[LDA] Ag2BrI (P4/mmm), on the lattice of Na2BrI: K0 = 23 GPa
[r2SCAN] HfZrB (P21/m), P21/m order with 54% unlike pairs: V/N = 17 Å^3/atom
[HSE06] fluorite-type GeO₂: calculated direct band gap = 3.188 eV; vs experiment: GeO2 (rutile, P42/mnm): band gap = 4.68 eV (10 K, optical absorption)
[r2SCAN] MgGaAlS₃Se (Cm, #8): V/N = 23 Å^3/atom
[HSE06] MgYAu2 (Amm2): K0 = 76 GPa
[HSE06+D3] TiCl₂ (Fmm2, #42), under biaxial strain of +0.5% in the (010) plane: calculated band gap = 1.3 eV
[PBEsol] TaCo₂Al (Fm-3m, #225): D(E) averaged from about 0.2 eV below to about 0.2 eV above EF = 0.466 states/eV per atom, avg. Fermi velocity vF = 2.791 10⁵ m/s, spin polarisation of the electronic states near the Fermi level = 10.87 %, maximum spin magnetic moment on a single atom = 0.970 Bohr magnetons, E_MAE (easy axis > 0) = 0.000 meV/atom, Ku = 0.000 MJ/m³; vs experiment: ordered moment = 0.75 μB (for Co)
[SCAN] NbW₄Si₃C₈ (P3m1, #156) (remark: doubtful: it includes the strain energy of another functional's geometry): heat of formation = 0.3 eV atom⁻¹
[MACE-MPA-0+D3(BJ) (machine-learned potential)] Ba₆HfZr₃O₁₄ (Amm2, #38): V/N = 16 Å^3/atom
[PBEsol] BeZn₂SeTe₂ (P3m1, #156): Debye temperature ΘD from the average sound velocity = 267.2 K
[r2SCAN] CsRbLi₂Br₄ (Imm2, #44), +3.6% shear, axes [100] and [010]: calculated direct band gap = 4.956 eV
[r2SCAN+rVV10] Sn₂H₂Cl₄ (P2₁/c, #14) (remark: doubtful): reciprocal of the direction-averaged inverse hole effective mass = 2.216 mₑ